1. trigonal Ag2ClI (space group P3m1, trigonal): revPBE+SOC calculated minimum vertical band gap 0.852 eV
2. tetragonal CaO6SrTi2 (space group I-42m, tetragonal), (001) in-plane biaxial strain of -2.4%: r²SCAN+D3(BJ)-ATM calculated energy gap 2.75 eV
3. RhCo11 (space group Pmm2): SCAN DOS near E_F (about ±0.4 eV) 0.827 states/eV per atom, electron spin polarization in an energy window around E_F -63.25 %, largest local magnetic moment (spin contribution) 1.850 μ_B
4. Sc2PCl2I, sheet, +3% biaxial strain in its plane: PBEsol mean distance to the closest neighbouring atom 2.586 angstrom, thickness excluding van der Waals radii 8.429 angstrom, min. Cl–1NN distance 2.532 angstrom, first-shell Cl bond distance (max.) 2.544 angstrom
5. cubic MoRuSi (space group F-43m, cubic), at the lattice parameters of MoCoSi: PBEsol bulk modulus B 403 GPa
6. monoclinic Al8As5Sb3 (space group Cm, monoclinic): vdW-DF-cx mean atomic volume 25.7 Å³/atom
7. tetragonal Cu3NbTi (space group I4mm, tetragonal), (001) in-plane biaxial strain of +0.5%: PBEsol magnetic moment per atom 0.04 μ_B/atom
8. tetragonal AlN6Sc4Y (space group P4mm, tetragonal): MACE-MPA-0 (machine-learned potential) (remark: without LO-TO splitting) ω_max(Γ) 699 cm⁻¹
9. orthorhombic Br2Cu2Te (space group Pmmm, orthorhombic): rev-vdW-DF2 DOS near E_F (about ±0.2 eV) 0.757 states/eV per atom
10. rhombohedral CNbTi2 (space group R-3m, rhombohedral), at 2 GPa: PBE mean atomic volume 14.3 Å³/atom
11. tetragonal Co2Fe3Ni (space group P4/mmm, tetragonal): r²SCAN DOS near E_F (about ±0.2 eV) 0.796 states/eV per atom, electron spin polarization in an energy window around E_F -65.85 %, largest local magnetic moment (spin contribution) 3.028 μ_B
12. Cs2SnBr3I3 (space group R3m): TPSS E_form -1.21 eV/atom
13. tetragonal Al2PbSe6Zr (space group I-42m, tetragonal): LAK calculated energy gap 0.23 eV
14. rhombohedral CdHgS5Zn3 (space group R3m, rhombohedral): PBEsol m_e* 0.11 m_e
15. trigonal Hg3S2Te (space group P3m1, trigonal), at the lattice parameters of Cd3S2Te: PBE0 calculated energy gap 0.00 eV
16. S5Te3W4, nanosheet, ε_biax = -1.5% in plane: PBEsol DOS near E_F (about ±0.2 eV) 0.272 states/eV per atom, E_strain 7.170 meV per atom, mean in-plane 2D stress (positive = tensile) -2.170 N/m
17. CuAu-ordered InGaP2 (space group P-4m2): PBEsol m_e* 0.08 m_e [measured: InGaP2 (alloy, F-43m): electron mass = 0.092 m_e (film, optically detected cyclotron resonance)]
18. trigonal STe2Zn3 (space group P3m1, trigonal): GLLB-SC calculated minimum vertical band gap 1.007 eV
19. orthorhombic B5In3N8 (space group Pmm2, orthorhombic): r²SCAN calculated energy gap 0.59 eV
20. Hg2AsI (space group R3m), +1.6% biaxial strain in the (0001) plane: PBEsol lattice strain perpendicular to the (0001) planes -0.915 %
21. CdSe2Sn, nanosheet, at the lattice parameters of SnHgSe2: SCAN m_e* 0.31 m_e
22. tetragonal NbRh (space group P4/mmm, tetragonal): r²SCAN c13 179.1 GPa, c33 398.1 GPa, c44 111.4 GPa, Hill-averaged Poisson ratio 0.346, v_L (polycrystal) 5.790 km s⁻¹, v_t (polycrystal) 2.812 km s⁻¹
23. SnGeSi2O8 (space group P1): PBE (remark: doubtful) hole effective mass m_h* harmonically averaged over directions 3.284 m_e
24. hexagonal MoNbS4 (space group P-6m2, hexagonal), (0001) in-plane biaxial strain of +1%: LDA DOS at E_F 0.435 states/eV per atom, E_strain 2.838 meV per atom, mean in-plane stress (negative in compression) 2.648 GPa
25. hexagonal indium metal (space group P63/mmc, hexagonal): PBEsol DOS near E_F (about ±0.2 eV) 0.452 states/eV per atom, mean magnitude of the group velocity on the Fermi surface 11.95 10⁵ m/s
26. hexagonal indium(II) telluride (space group P63/mmc, hexagonal): vdW-DF-cx (remark: without LO-TO splitting) ω_max(Γ) 209 cm⁻¹
27. tetragonal As2Mg3O2Sn2 (space group I4/mmm, tetragonal): HSE06 calculated energy gap 0.00 eV
28. trigonal C2NNbW2 (space group P3m1, trigonal), (0001) in-plane biaxial strain of +3%: PET-OMat-S (machine-learned potential) E_strain 44.43 meV per atom, mean in-plane stress (negative in compression) 20.71 GPa
29. rhombohedral AgCu4NiSn2 (space group R3m, rhombohedral): PET-OMat-S (machine-learned potential) E_form 0.04 eV/atom
30. tetragonal Au2Sc (space group I4/mmm, tetragonal): PBEsol mean atomic volume 17.8 Å³/atom
31. cubic AsCr6Si (space group Pm-3, cubic): MACE-MPA-0 (machine-learned potential) v_L (polycrystal) 7.195 km s⁻¹, v_t (polycrystal) 4.053 km s⁻¹, Debye temperature derived from elastic moduli 594.5 K
32. hexagonal C2HfSi (space group P63mc, hexagonal): MACE-MPA-0 (machine-learned potential) (remark: doubtful: it relaxed to a cell whose proportions differ from the given one's by over 8%) bulk modulus B 154 GPa